First-principles data

| crystal | space group | system | method | remark | result | observed |
|---|---|---|---|---|---|---|
| AlRuBi2O6 | C2/m | - | LDA | - | density of states within about 0.2 eV of the Fermi level 0.421 states/eV per atom | - |
| CdZnS2 | P-4m2 | at 1.5 GPa | PBEsol | - | lattice constant a 3.903 Å; lattice constant c 5.626 Å; density 4.688 g/cm³; mean distance to the nearest neighbour 2.366 Å; shortest distance from Zn to its first shell of neighbours 2.323 Å; longest distance from Zn to its first shell of neighbours 2.323 Å | - |
| Sn2GeTe4Se2 | - | free-standing 2D crystal | rSCAN | - | work function 5.47 eV | - |
| InGaPSb | Pmm2 | - | SevenNet-l3i5+D3(BJ) (machine-learned potential) | without LO-TO splitting | highest zone-center phonon frequency 330 cm⁻¹ | - |
| In3PAs2 | I-4m2 | +3% biaxial strain in the (001) plane | GFN1-xTB (tight binding) | without LO-TO splitting | highest zone-center phonon frequency 318 cm⁻¹ | - |
| ordered Ge0.2Si0.8C | I-4m2 | +2.4% biaxial strain in the (001) plane | GFN1-xTB (tight binding) | - | energy relative to the unstrained cell 13.42 meV/atom; mean in-plane stress, positive in tension 7.655 GPa | - |
| InSe | - | sheet, -1.5% biaxial strain in its plane | TPSS | - | mean electron effective mass 0.20 electron masses | - |
| ZnBe3O4 | Pm | - | GW (G₀W₀@PBE) | - | calculated smallest direct gap 6.126 eV | - |
| Co3Li4TeO8 | R-3m | - | PBE+U | - | net magnetic moment 0.56 μB per atom | - |
| WP (tungsten phosphide) | Fm-3m | at 10 GPa | PBE | - | volume 14.6 Å³ per atom | WP (Pnma) at ambient pressure: volume 14.39 Å³/atom (diffraction) |
| NbZrN2 | P4/mmm | +1.5% uniaxial strain along [100] | PBEsol | - | density of states within about 0.2 eV of the Fermi level 0.442 states/eV per atom; energy relative to the unstrained cell 2.666 meV/atom; uniaxial stress, positive in tension 4.969 GPa | - |
| Hg3Pb2S4Se | Imm2 | - | PET-OMat-S (machine-learned potential) | - | volume 31.2 Å³ per atom | - |